DFT results

PbSnSTe (Pmm2); SevenNet-l3i5 (machine-learned potential); E_f -0.4 eV atom⁻¹
gallium arsenide (P6₃/mmc); DFT-PBE; mean atomic volume 20 Å^3/atom; vs observed: GaAs (F-43m): volume 22.59 Å³/atom (diffraction)